Relaxed structures from a DFT study of Ni on Nb's site in Nb2O5 (C2/c)

They can include metastable forms and reference structures, such as a clean host or a free molecule. Learned potentials proposed many of the starting structures, and made any amorphous part.

A periodic cell (Nb19NiO50, charge -1, net moment 4 μB), relaxed in DD-RSH-CAM with forces of up to 0.10 eV/Å left:
70
Lattice="6.3972 -7.3394 0.0298 -7.8231 -2.4465 5.3619 -4.9713 -7.3394 -5.4214" pbc="T T T"
Nb -0.601 -13.523 -4.094
Nb -3.525 -11.088 -4.015
O -5.314 -6.753 -4.038
Ni -3.534 -6.018 -3.825
O -1.711 -15.035 -3.361
O -1.725 -10.075 -3.419
O 2.173 -11.918 -2.768
O -4.235 -9.505 -2.817
O -0.738 -12.474 -2.638
O -7.155 -10.061 -2.632
O -0.738 -7.593 -2.62
O -3.208 -11.854 -2.09
O -3.25 -6.978 -2.074
O 3.175 -9.434 -1.996
O -6.072 -12.818 -1.382
Nb -1.525 -11.064 -1.418
O 0.328 -10.367 -1.376
Nb -7.845 -8.54 -1.415
Nb -4.211 -8.517 -1.373
Nb -1.465 -6.06 -1.404
O 0.354 -5.482 -1.372
Nb 2.094 -10.936 -1.316
O -6.055 -7.972 -1.334
Nb 2.15 -6.076 -1.317
Nb -4.353 -13.641 -1.185
O -2.396 -14.367 -0.687
O -8.831 -11.924 -0.735
O -2.467 -9.454 -0.706
O 3.964 -7.011 -0.65
O -2.428 -4.57 -0.689
O -4.91 -14.962 -0.12
O -4.923 -10.035 -0.117
O 1.487 -7.589 -0.089
O -4.929 -5.138 -0.132
O -7.871 -14.437 0.041
O -1.482 -7.09 0.048
O 1.498 -2.601 -0.017
O -1.476 -11.984 0.088
O -7.977 -9.563 0.068
O -1.465 -2.182 0.1
O -3.939 -12.557 0.644
O -10.359 -10.079 0.629
O -3.956 -7.65 0.644
O 2.394 -5.189 0.646
O -3.948 -2.76 0.667
O -6.695 -11.671 1.344
Nb -8.464 -11.077 1.315
Nb -4.894 -11.014 1.346
O -0.345 -9.181 1.342
Nb -2.125 -8.593 1.282
O -6.747 -6.762 1.312
Nb -8.548 -6.168 1.3
Nb -4.946 -6.153 1.319
O -0.366 -4.288 1.319
Nb -2.175 -3.695 1.31
Nb 1.468 -8.537 1.405
O -3.146 -10.104 1.985
O -9.541 -7.645 1.977
O -3.174 -5.218 1.991
O -5.628 -9.533 2.582
O 0.779 -7.111 2.622
O -5.661 -4.671 2.556
O -2.185 -7.582 2.74
O -8.576 -5.145 2.75
O -4.674 -7.024 3.339
O -4.677 -2.163 3.375
Nb -2.885 -10.992 4.018
O -1.084 -10.386 3.999
Nb -2.884 -6.087 3.999
Nb -5.699 -3.682 4.014

A periodic cell (Nb19NiO50, charge -2, net moment 1 μB), relaxed in DD-RSH-CAM with forces of up to 0.15 eV/Å left:
70
Lattice="6.3972 -7.3394 0.0298 -7.8231 -2.4465 5.3619 -4.9713 -7.3394 -5.4214" pbc="T T T"
Nb -0.561 -13.527 -4.086
O -5.239 -6.715 -4.062
Nb -3.521 -11.108 -4.026
Ni -3.459 -6.052 -3.852
O -1.687 -15.016 -3.398
O -1.748 -10.119 -3.394
O 2.144 -11.878 -2.766
O -4.234 -9.536 -2.801
O -0.724 -12.493 -2.626
O -7.131 -10.053 -2.643
O -0.772 -7.578 -2.617
O -3.265 -6.961 -2.117
O -3.223 -11.917 -2.046
O 3.155 -9.415 -2.006
O -6.058 -12.823 -1.377
Nb -1.525 -11.061 -1.419
O 0.296 -10.379 -1.353
Nb -7.824 -8.542 -1.419
Nb -4.22 -8.515 -1.378
O -6.023 -7.922 -1.393
Nb -1.473 -6.063 -1.417
O 0.347 -5.483 -1.374
Nb 2.094 -10.941 -1.325
Nb 2.149 -6.076 -1.299
Nb -4.332 -13.631 -1.178
O -2.395 -14.361 -0.675
O -8.803 -11.944 -0.745
O -2.462 -9.451 -0.713
O 3.979 -7.012 -0.654
O -2.452 -4.558 -0.703
O -4.909 -14.962 -0.086
O -4.925 -10.008 -0.109
O 1.484 -7.59 -0.09
O -4.942 -5.116 -0.097
O 1.475 -2.724 -0.056
O -7.864 -14.443 0.047
O -7.815 -9.522 0.04
O -1.503 -7.075 0.032
O -1.489 -11.979 0.106
O -1.474 -2.187 0.078
O -10.245 -10.213 0.546
O -3.963 -12.552 0.663
O -3.958 -7.628 0.657
O 2.414 -5.227 0.662
O -3.947 -2.745 0.698
O -6.757 -11.613 1.278
Nb -8.653 -11.011 1.269
Nb -5.006 -11.027 1.339
O -0.353 -9.159 1.333
Nb -2.164 -8.601 1.289
O -6.764 -6.742 1.324
Nb -8.572 -6.151 1.276
O -0.376 -4.309 1.328
Nb -2.172 -3.699 1.308
Nb 1.462 -8.546 1.412
Nb -4.97 -6.112 1.366
O -9.578 -7.665 1.94
O -3.135 -10.096 1.995
O -3.146 -5.219 1.997
O -5.627 -9.529 2.596
O 0.779 -7.122 2.642
O -5.605 -4.671 2.633
O -2.175 -7.586 2.745
O -8.6 -5.166 2.753
O -4.664 -7.037 3.354
O -4.649 -2.138 3.365
Nb -2.895 -10.991 3.997
O -1.077 -10.399 4.015
Nb -2.866 -6.092 4.004
Nb -5.682 -3.62 4.115

A periodic cell (Nb19NiO50, charge -2, net moment 3 μB), relaxed in DD-RSH-CAM with forces of up to 0.19 eV/Å left:
70
Lattice="6.3972 -7.3394 0.0298 -7.8231 -2.4465 5.3619 -4.9713 -7.3394 -5.4214" pbc="T T T"
Nb -0.588 -13.531 -4.083
Nb -3.523 -11.097 -4.026
O -5.294 -6.756 -4.043
Ni -3.483 -6.063 -3.866
O -1.703 -15.025 -3.396
O -1.744 -10.109 -3.395
O 2.176 -11.931 -2.8
O -4.233 -9.534 -2.8
O -0.727 -12.491 -2.622
O -7.139 -10.048 -2.647
O -0.76 -7.581 -2.614
O -3.212 -11.895 -2.058
O -3.238 -6.991 -2.084
O 3.152 -9.437 -2.01
O -6.06 -12.816 -1.378
Nb -1.524 -11.061 -1.419
O 0.326 -10.394 -1.373
Nb -7.825 -8.537 -1.415
Nb -4.217 -8.517 -1.372
O -6.027 -7.926 -1.382
Nb -1.468 -6.066 -1.407
O 0.354 -5.481 -1.366
Nb 2.103 -10.967 -1.341
Nb 2.151 -6.077 -1.304
Nb -4.331 -13.625 -1.195
O -2.39 -14.356 -0.677
O -8.809 -11.937 -0.737
O -2.455 -9.454 -0.702
O 3.973 -7.017 -0.656
O -2.449 -4.564 -0.698
O -4.889 -14.961 -0.135
O -4.926 -10.008 -0.108
O 1.485 -7.595 -0.099
O -4.934 -5.123 -0.109
O 1.473 -2.708 -0.055
O -7.864 -14.446 0.049
O -7.824 -9.523 0.044
O -1.49 -7.076 0.048
O -1.484 -11.975 0.101
O -1.478 -2.189 0.075
O -10.28 -10.177 0.572
O -3.961 -12.548 0.659
O -3.958 -7.627 0.667
O 2.404 -5.22 0.657
O -3.954 -2.756 0.669
O -6.762 -11.615 1.283
Nb -8.655 -11.001 1.272
Nb -5.007 -11.032 1.337
O -0.354 -9.165 1.337
Nb -2.162 -8.6 1.296
O -6.756 -6.737 1.327
Nb -8.571 -6.153 1.286
O -0.377 -4.303 1.326
Nb -2.176 -3.697 1.308
Nb 1.459 -8.549 1.403
Nb -4.968 -6.11 1.367
O -3.142 -10.094 1.998
O -9.542 -7.642 1.981
O -3.15 -5.215 1.999
O -5.628 -9.535 2.593
O 0.787 -7.106 2.613
O -5.609 -4.663 2.635
O -2.177 -7.58 2.751
O -8.588 -5.146 2.752
O -4.663 -7.034 3.357
O -4.653 -2.137 3.364
Nb -2.897 -10.992 3.997
O -1.08 -10.387 4.018
Nb -2.87 -6.087 4.012
Nb -5.689 -3.612 4.116

A periodic cell (Nb19NiO50, charge -3, net moment 2 μB), relaxed in DD-RSH-CAM with forces of up to 0.14 eV/Å left:
70
Lattice="6.3972 -7.3394 0.0298 -7.8231 -2.4465 5.3619 -4.9713 -7.3394 -5.4214" pbc="T T T"
Nb -0.616 -13.538 -4.097
O -5.388 -6.822 -4.062
Nb -3.532 -11.089 -4.022
Ni -3.481 -6.136 -3.899
O -1.721 -15.035 -3.381
O -1.734 -10.1 -3.418
O 2.159 -11.924 -2.771
O -4.229 -9.517 -2.812
O -0.732 -12.489 -2.614
O -7.132 -10.045 -2.636
O -0.766 -7.581 -2.611
O -3.206 -11.856 -2.086
O 3.162 -9.432 -2.013
O -3.228 -7.022 -1.971
O -6.075 -12.78 -1.396
Nb -1.503 -11.067 -1.435
O 0.326 -10.371 -1.376
Nb -7.821 -8.52 -1.414
Nb -4.208 -8.528 -1.356
O -6.028 -7.922 -1.364
Nb -1.483 -6.081 -1.393
O 0.351 -5.496 -1.354
Nb 2.106 -10.972 -1.342
Nb 2.14 -6.076 -1.306
Nb -4.346 -13.627 -1.213
O -8.803 -11.938 -0.752
O -2.384 -14.342 -0.68
O -2.454 -9.449 -0.691
O 3.954 -7.014 -0.666
O -2.443 -4.562 -0.692
O -4.915 -14.944 -0.231
O -4.922 -10.023 -0.098
O 1.485 -7.61 -0.106
O -4.932 -5.124 -0.102
O 1.47 -2.703 -0.065
O -7.865 -14.44 0.046
O -7.819 -9.518 0.042
O -1.472 -11.958 0.091
O -1.464 -7.066 0.085
O -1.48 -2.185 0.077
O -10.243 -10.215 0.542
O 2.379 -5.214 0.643
O -3.961 -12.558 0.66
O -3.956 -7.637 0.689
O -3.944 -2.753 0.701
O -6.753 -11.626 1.276
Nb -8.642 -11.001 1.265
O -0.358 -9.183 1.345
Nb -2.16 -8.603 1.293
O -6.748 -6.733 1.327
Nb -8.577 -6.153 1.297
O -0.382 -4.29 1.324
Nb -2.188 -3.687 1.314
Nb -5 -11.041 1.35
Nb 1.451 -8.542 1.411
Nb -4.97 -6.115 1.372
O -3.145 -10.093 2.005
O -9.463 -7.619 2.003
O -3.145 -5.216 1.999
O -5.639 -9.537 2.587
O 0.787 -7.086 2.572
O -5.604 -4.663 2.629
O -2.174 -7.589 2.756
O -8.577 -5.116 2.753
O -4.671 -7.035 3.352
O -4.659 -2.132 3.369
Nb -2.886 -10.987 3.999
O -1.077 -10.375 4.027
Nb -2.859 -6.089 4.006
Nb -5.682 -3.615 4.116

A periodic cell (Nb19NiO50, charge -5), relaxed in DD-RSH-CAM with forces of up to 0.11 eV/Å left:
70
Lattice="6.3972 -7.3394 0.0298 -7.8231 -2.4465 5.3619 -4.9713 -7.3394 -5.4214" pbc="T T T"
Nb -0.607 -13.538 -4.11
O -5.372 -6.821 -4.071
Nb -3.54 -11.088 -4.013
Ni -3.479 -6.131 -3.889
O -1.709 -15.017 -3.381
O -1.721 -10.107 -3.412
O 2.14 -11.922 -2.777
O -4.222 -9.524 -2.807
O -0.727 -12.49 -2.619
O -7.122 -10.027 -2.649
O -0.774 -7.58 -2.607
O -3.207 -11.863 -2.087
O 3.158 -9.449 -2.017
O -3.249 -7.028 -1.977
O -6.068 -12.784 -1.399
Nb -1.495 -11.068 -1.433
O 0.313 -10.381 -1.359
Nb -7.819 -8.526 -1.424
O -6.036 -7.907 -1.374
Nb -1.474 -6.074 -1.412
Nb 2.112 -10.988 -1.328
Nb -4.215 -8.525 -1.339
Nb 2.151 -6.097 -1.273
O 0.351 -5.516 -1.335
Nb -4.355 -13.633 -1.195
O -2.395 -14.349 -0.683
O -8.802 -11.932 -0.746
O -2.449 -9.46 -0.698
O 3.964 -7.001 -0.65
O -2.467 -4.551 -0.688
O -4.929 -14.963 -0.222
O -4.927 -10.027 -0.098
O 1.496 -7.606 -0.097
O -4.937 -5.132 -0.098
O 1.47 -2.703 -0.071
O -7.856 -14.429 0.044
O -7.812 -9.516 0.045
O -1.481 -11.97 0.095
O -1.479 -7.063 0.083
O -1.492 -2.193 0.059
O -3.966 -12.564 0.648
O -10.24 -10.204 0.552
O -3.956 -7.654 0.67
O 2.4 -5.209 0.657
O -3.967 -2.757 0.701
O -6.76 -11.616 1.295
Nb -8.638 -11.003 1.264
O -0.363 -9.167 1.322
Nb -2.17 -8.575 1.268
O -6.762 -6.726 1.34
Nb -8.564 -6.167 1.289
O -0.369 -4.301 1.32
Nb -2.175 -3.661 1.278
Nb -4.99 -11.032 1.371
Nb 1.441 -8.558 1.428
Nb -4.954 -6.1 1.406
O -3.184 -10.096 2.009
O -9.49 -7.633 2.002
O -3.142 -5.199 1.993
O -5.644 -9.539 2.589
O 0.777 -7.079 2.584
O -5.613 -4.666 2.624
O -8.571 -5.118 2.749
O -2.162 -7.58 2.756
O -4.629 -7.031 3.345
O -4.628 -2.111 3.354
Nb -2.885 -10.984 3.955
O -1.058 -10.39 4.026
Nb -2.874 -6.096 3.985
Nb -5.678 -3.617 4.129

A periodic cell (Nb19NiO50, charge -5, net moment 2 μB), relaxed in DD-RSH-CAM with forces of up to 0.33 eV/Å left:
70
Lattice="6.3972 -7.3394 0.0298 -7.8231 -2.4465 5.3619 -4.9713 -7.3394 -5.4214" pbc="T T T"
Nb -0.588 -13.58 -4.148
Nb -3.549 -11.087 -4.023
O -5.36 -6.846 -4.05
Ni -3.476 -6.148 -3.88
O -1.71 -15.03 -3.366
O -1.735 -10.092 -3.418
O 2.131 -11.956 -2.769
O -4.241 -9.511 -2.823
O -0.761 -12.482 -2.642
O -7.123 -10.04 -2.631
O -0.762 -7.578 -2.606
O -3.233 -11.849 -2.099
O 3.098 -9.466 -2.031
O -3.248 -7.038 -1.989
Nb -1.494 -11.105 -1.465
O -6.071 -12.796 -1.431
O 0.31 -10.379 -1.375
Nb -7.817 -8.521 -1.416
Nb -4.191 -8.525 -1.356
O -6.023 -7.923 -1.361
Nb -1.443 -6.042 -1.4
Nb 2.1 -10.992 -1.341
Nb 2.187 -6.156 -1.261
O 0.27 -5.475 -1.307
Nb -4.386 -13.622 -1.195
O -2.386 -14.356 -0.679
O -8.778 -11.917 -0.724
O -2.46 -9.475 -0.71
O -2.461 -4.55 -0.693
O 3.984 -6.927 -0.577
O -4.931 -14.953 -0.216
O -4.93 -10.041 -0.116
O 1.445 -7.635 -0.09
O -4.936 -5.125 -0.08
O 1.469 -2.686 -0.063
O -7.84 -14.395 0.082
O -1.475 -11.99 0.076
O -7.81 -9.507 0.057
O -1.487 -7.088 0.087
O -1.508 -2.19 0.081
O -3.966 -12.562 0.646
O -10.24 -10.194 0.557
O -3.965 -7.65 0.688
O 2.357 -5.193 0.652
O -3.963 -2.758 0.71
O -6.758 -11.623 1.279
Nb -8.641 -11 1.268
O -0.359 -9.203 1.346
Nb -2.15 -8.573 1.271
O -6.743 -6.751 1.337
Nb -8.569 -6.169 1.279
O -0.386 -4.294 1.315
Nb -2.187 -3.659 1.293
Nb -5.004 -11.024 1.358
Nb 1.44 -8.548 1.433
Nb -4.968 -6.111 1.416
O -3.14 -10.106 1.999
O -9.477 -7.633 2.016
O -3.121 -5.194 1.975
O -5.615 -9.519 2.541
O 0.787 -7.083 2.582
O -5.603 -4.639 2.616
O -8.539 -5.14 2.727
O -2.138 -7.607 2.757
O -4.576 -6.954 3.315
O -4.627 -2.11 3.374
Nb -2.882 -11.029 3.944
O -1 -10.328 4.015
Nb -2.92 -6.1 4.009
Nb -5.7 -3.584 4.126

A periodic cell (Nb19NiO50, charge -5, net moment 2 μB), relaxed in DD-RSH-CAM with forces of up to 0.11 eV/Å left:
70
Lattice="6.3972 -7.3394 0.0298 -7.8231 -2.4465 5.3619 -4.9713 -7.3394 -5.4214" pbc="T T T"
Nb -0.611 -13.563 -4.138
O -5.377 -6.832 -4.073
Nb -3.543 -11.089 -4.009
Ni -3.487 -6.147 -3.886
O -1.727 -15.024 -3.376
O -1.73 -10.101 -3.412
O 2.147 -11.95 -2.781
O -4.241 -9.529 -2.818
O -7.157 -10.038 -2.665
O -0.742 -12.483 -2.637
O -0.73 -7.607 -2.614
O -3.217 -11.858 -2.091
O 3.11 -9.455 -2.034
O -3.279 -7.043 -1.984
O -6.059 -12.774 -1.403
Nb -1.475 -11.085 -1.448
O 0.316 -10.391 -1.355
Nb -7.815 -8.544 -1.442
O -6.039 -7.933 -1.37
Nb -1.473 -6.125 -1.43
Nb 2.141 -10.999 -1.343
Nb -4.206 -8.538 -1.348
Nb 2.159 -6.061 -1.282
O 0.433 -5.475 -1.345
Nb -4.344 -13.626 -1.195
O -2.389 -14.363 -0.686
O -8.789 -11.935 -0.745
O -2.449 -9.465 -0.702
O 3.932 -6.939 -0.599
O -2.522 -4.483 -0.644
O -4.924 -14.947 -0.219
O -4.927 -10.033 -0.099
O 1.468 -7.602 -0.1
O -4.964 -5.143 -0.096
O 1.471 -2.697 -0.052
O -7.816 -9.535 0.033
O -7.833 -14.405 0.06
O -1.471 -11.989 0.081
O -1.486 -7.063 0.106
O -1.496 -2.17 0.1
O -10.246 -10.198 0.555
O -3.958 -12.557 0.661
O -3.961 -7.653 0.691
O 2.395 -5.193 0.664
O -3.991 -2.74 0.712
O -6.751 -11.638 1.278
Nb -8.633 -11.011 1.259
O -0.367 -9.174 1.336
Nb -2.173 -8.572 1.282
O -6.745 -6.754 1.336
Nb -8.571 -6.163 1.288
O -0.383 -4.306 1.319
Nb -2.18 -3.691 1.252
Nb -5.009 -11.022 1.377
Nb 1.436 -8.542 1.41
Nb -4.981 -6.087 1.404
O -3.129 -10.094 1.999
O -9.465 -7.632 2.015
O -3.135 -5.215 1.994
O -5.612 -9.532 2.574
O 0.776 -7.072 2.581
O -5.607 -4.658 2.616
O -8.542 -5.133 2.737
O -2.159 -7.593 2.769
O -4.628 -7.008 3.353
O -4.658 -2.111 3.358
Nb -2.886 -11.016 3.966
O -1.008 -10.34 4.015
Nb -2.861 -6.081 4.006
Nb -5.699 -3.584 4.131

A periodic cell (Nb19NiO50, charge +1, net moment 2 μB), relaxed in DD-RSH-CAM with forces of up to 0.23 eV/Å left:
70
Lattice="6.3972 -7.3394 0.0298 -7.8231 -2.4465 5.3619 -4.9713 -7.3394 -5.4214" pbc="T T T"
O 1.274 -14.04 -4.552
Nb -1.149 -13.299 -4.139
Nb -3.674 -10.786 -3.98
Ni -3.117 -6.25 -3.615
O -1.737 -14.965 -3.386
O -1.721 -10.088 -3.365
O 2.221 -12.064 -2.801
O -4.227 -9.374 -2.842
O -0.758 -12.487 -2.622
O -7.148 -9.999 -2.61
O -0.736 -7.587 -2.57
O -3.265 -11.808 -2.119
O 3.177 -9.484 -2.072
O -3.159 -7.04 -1.832
Nb -4.094 -13.282 -1.412
Nb 2.234 -11.07 -1.382
Nb -1.355 -10.895 -1.391
Nb -7.82 -8.545 -1.416
O -6.014 -7.865 -1.383
Nb 2.177 -6.129 -1.42
O 0.426 -10.382 -1.343
Nb -1.363 -6.102 -1.275
O 0.415 -5.479 -1.317
O -5.972 -12.99 -1.246
Nb -4.245 -8.478 -1.211
O -8.794 -11.925 -0.763
O -2.594 -14.397 -0.671
O -2.384 -9.439 -0.672
O 3.947 -6.991 -0.669
O -2.406 -4.555 -0.668
O -4.874 -10.073 -0.151
O 1.504 -7.584 -0.094
O -4.869 -5.152 -0.111
O 1.457 -2.664 -0.127
O -1.509 -12.001 -0.01
O -5.919 -15.783 0.105
O -7.948 -14.432 0.091
O -7.797 -9.478 0.057
O -1.473 -2.152 0.075
O -1.392 -7.051 0.205
O -4.001 -12.663 0.624
O -10.216 -10.174 0.57
O -3.933 -7.678 0.69
O 2.289 -5.163 0.741
O -3.934 -2.749 0.699
O -6.748 -11.643 1.243
Nb -4.993 -11.109 1.317
Nb -8.617 -10.986 1.29
O -6.716 -6.734 1.282
Nb -8.539 -6.149 1.286
Nb -2.226 -3.663 1.328
O -0.341 -9.216 1.356
Nb -2.148 -8.615 1.358
Nb 1.432 -8.579 1.371
Nb -4.957 -6.104 1.381
O -0.401 -4.236 1.374
O -3.159 -10.105 1.991
O -3.099 -5.212 2.044
O -9.363 -7.619 2.054
O -5.666 -9.562 2.492
O 0.775 -7.075 2.638
O -5.582 -4.635 2.574
O -8.554 -5.099 2.72
O -2.176 -7.623 2.834
O -4.656 -7.039 3.353
O -4.651 -2.096 3.361
Nb -2.872 -11.002 3.967
O -1.053 -10.404 3.995
Nb -2.836 -6.094 4.026
Nb -5.627 -3.613 4.056

A periodic cell (Nb19NiO50, charge +3), relaxed in DD-RSH-CAM with forces of up to 0.29 eV/Å left:
70
Lattice="6.3972 -7.3394 0.0298 -7.8231 -2.4465 5.3619 -4.9713 -7.3394 -5.4214" pbc="T T T"
Nb -0.871 -13.386 -4.065
Nb -3.496 -10.936 -4.013
O 1.394 -13.55 -3.867
Ni -3.103 -6.175 -3.927
O 1.992 -12.426 -3.421
O -1.741 -10.136 -3.355
O -1.7 -14.957 -3.317
O -4.243 -9.504 -2.836
O -7.095 -10.146 -2.658
O -0.77 -12.469 -2.581
O -0.698 -7.604 -2.586
O -3.179 -6.969 -2.203
O -3.265 -11.867 -2.012
O 3.103 -9.546 -2.032
Nb -7.725 -8.792 -1.571
Nb -1.445 -10.942 -1.362
O 0.382 -10.399 -1.376
Nb -4.233 -8.464 -1.387
O -6.015 -7.912 -1.449
Nb -1.414 -6.123 -1.395
Nb -4.335 -13.232 -1.289
O -6.096 -12.81 -1.346
Nb 2.139 -6.124 -1.316
O 0.367 -5.478 -1.326
Nb 2.167 -10.784 -0.979
O -8.874 -11.93 -0.756
O -2.44 -9.454 -0.722
O -2.487 -4.564 -0.675
O 3.974 -7.03 -0.624
O -2.897 -14.626 -0.451
O -4.232 -15.082 -0.202
O -4.959 -5.185 -0.182
O -4.904 -10.011 -0.149
O 1.464 -2.71 -0.092
O -1.545 -12.061 0.037
O -7.784 -9.565 0.001
O 1.477 -7.551 -0.034
O -7.898 -14.413 0.059
O -1.523 -7.089 0.073
O -1.511 -2.242 0.097
O -4.01 -12.572 0.643
O -10.203 -10.169 0.605
O -3.978 -7.652 0.629
O -4.036 -2.737 0.637
O 2.474 -5.215 0.758
O -6.747 -11.633 1.247
Nb -2.037 -3.85 1.227
Nb -8.579 -11.009 1.287
Nb -5.007 -10.996 1.322
Nb -2.237 -8.588 1.335
O -6.794 -6.737 1.286
Nb -8.565 -6.09 1.334
Nb -4.994 -6.128 1.318
O -0.403 -9.171 1.352
O -0.31 -4.406 1.374
Nb 1.286 -8.398 1.527
O -3.161 -5.222 1.943
O -3.172 -10.118 2.045
O -9.524 -7.655 2.061
O -5.66 -9.554 2.587
O 0.713 -6.994 2.639
O -5.645 -4.64 2.59
O -2.202 -7.585 2.781
O -8.584 -5.132 2.795
O -4.651 -2.128 3.281
O -4.689 -7.034 3.355
Nb -2.858 -10.964 4.041
Nb -2.975 -6.119 4.003
Nb -5.655 -3.62 4.048
O -7.481 -3.036 4.1

A periodic cell (Nb19NiO50, charge +3, net moment 4 μB), relaxed in DD-RSH-CAM with forces of up to 0.33 eV/Å left:
70
Lattice="6.3972 -7.3394 0.0298 -7.8231 -2.4465 5.3619 -4.9713 -7.3394 -5.4214" pbc="T T T"
Nb -1.156 -13.355 -4.107
Nb -3.581 -10.777 -3.99
O 1.44 -13.6 -3.905
O 1.785 -12.524 -3.567
O -1.737 -10.149 -3.409
O -1.758 -14.999 -3.304
O -4.261 -9.41 -2.874
O -0.85 -7.509 -2.759
O -0.775 -12.502 -2.605
O -7.103 -10.124 -2.62
O -3.253 -11.832 -2.024
O 3.151 -9.554 -1.98
O -3.221 -6.977 -1.995
Nb -7.717 -8.743 -1.568
Nb -1.441 -10.954 -1.393
O 0.415 -10.396 -1.41
O -6.024 -7.882 -1.415
Nb 2.082 -6.162 -1.361
Nb -1.463 -6.111 -1.355
Nb -4.304 -13.235 -1.32
O -6.088 -12.884 -1.278
Nb -4.218 -8.418 -1.309
O 0.337 -5.511 -1.333
Nb 2.162 -10.755 -0.905
O -8.81 -12.016 -0.759
O -2.443 -9.458 -0.733
O -2.648 -14.471 -0.571
O 3.918 -7.031 -0.601
O -2.477 -4.54 -0.592
O -3.976 -14.955 -0.311
O -4.939 -10.034 -0.156
O -4.923 -5.17 -0.175
O 1.386 -2.778 -0.188
O -1.483 -11.992 0.037
O -7.875 -9.566 0.002
O 1.471 -7.589 -0.047
O -7.913 -14.537 0.097
O -1.465 -7.08 0.116
O -1.492 -2.213 0.144
O -10.263 -10.413 0.446
O -3.959 -12.536 0.639
O -3.961 -7.675 0.644
O -4.033 -2.73 0.71
O 2.299 -5.197 0.751
Nb -8.514 -11.089 1.207
O -6.731 -11.703 1.276
Nb -4.966 -11 1.313
O -0.418 -9.228 1.343
Ni -10.451 -8.764 1.314
Nb -2.24 -8.601 1.333
O -6.777 -6.741 1.299
Nb -2.048 -3.885 1.296
Nb -5.02 -6.1 1.357
Nb -8.534 -6.012 1.387
O -0.323 -4.404 1.439
Nb 1.243 -8.414 1.538
O -3.23 -10.093 2.039
O -3.115 -5.265 1.998
O -9.507 -7.384 2.209
O -5.737 -9.601 2.553
O 0.684 -6.963 2.582
O -5.598 -4.684 2.56
O -2.169 -7.629 2.797
O -8.478 -4.973 2.8
O -4.696 -2.128 3.284
O -4.685 -7.096 3.353
Nb -2.96 -6.2 4.032
Nb -5.721 -3.603 4.046
Nb -2.885 -10.972 4.09
O -1.092 -10.308 4.137

A periodic cell (Nb19NiO50, charge -2, net moment 3 μB), relaxed in DD-RSH-CAM with forces of up to 0.21 eV/Å left:
70
Lattice="6.3972 -7.3394 0.0298 -7.8231 -2.4465 5.3619 -4.9713 -7.3394 -5.4214" pbc="T T T"
Nb -0.638 -13.54 -4.079
Nb -3.524 -11.041 -4.068
O -5.404 -6.805 -4.051
Ni -3.486 -6.141 -3.884
O -1.744 -15.034 -3.372
O -1.751 -10.113 -3.41
O 2.157 -11.924 -2.774
O -4.224 -9.525 -2.814
O -0.767 -12.472 -2.602
O -7.147 -10.048 -2.624
O -0.772 -7.59 -2.614
O -3.257 -11.887 -2.046
O 3.167 -9.437 -2.01
O -3.234 -7.033 -1.96
Nb -4.214 -13.42 -1.368
Nb -1.421 -11.012 -1.414
Nb -7.819 -8.534 -1.427
Nb -4.219 -8.532 -1.351
O -6.043 -7.915 -1.372
Nb -1.474 -6.096 -1.389
O -6.021 -12.89 -1.333
Nb 2.153 -10.987 -1.338
O 0.353 -10.348 -1.345
Nb 2.138 -6.082 -1.305
O 0.352 -5.498 -1.347
O -8.796 -11.948 -0.76
O -2.502 -14.38 -0.681
O -2.445 -9.463 -0.701
O 3.951 -7.014 -0.654
O -2.439 -4.562 -0.685
O -4.871 -14.99 -0.206
O -4.926 -10.026 -0.105
O 1.485 -7.604 -0.103
O -4.925 -5.129 -0.106
O 1.449 -2.708 -0.113
O -7.829 -9.518 0.037
O -7.874 -14.444 0.064
O -1.477 -11.98 0.058
O -1.465 -7.074 0.089
O -1.481 -2.187 0.083
O -10.245 -10.232 0.523
O -3.956 -12.545 0.666
O -3.959 -7.643 0.69
O 2.374 -5.198 0.654
O -3.944 -2.755 0.701
O -6.758 -11.625 1.276
Nb -8.64 -11.005 1.259
Nb -4.998 -11.042 1.347
O -0.353 -9.179 1.35
Nb -2.169 -8.598 1.304
O -6.76 -6.725 1.309
Nb -8.598 -6.149 1.31
Nb -2.17 -3.701 1.32
Nb 1.457 -8.578 1.384
Nb -4.978 -6.114 1.369
O -0.373 -4.29 1.351
O -3.146 -10.091 2.009
O -9.465 -7.626 2.021
O -3.126 -5.22 1.999
O -5.641 -9.537 2.591
O 0.772 -7.046 2.562
O -5.598 -4.654 2.613
O -2.177 -7.599 2.77
O -8.578 -5.117 2.758
O -4.668 -2.114 3.348
O -4.657 -7.03 3.364
Nb -2.887 -10.982 4.007
O -1.077 -10.37 4.022
Nb -2.882 -6.117 4.017
Nb -5.684 -3.595 4.084
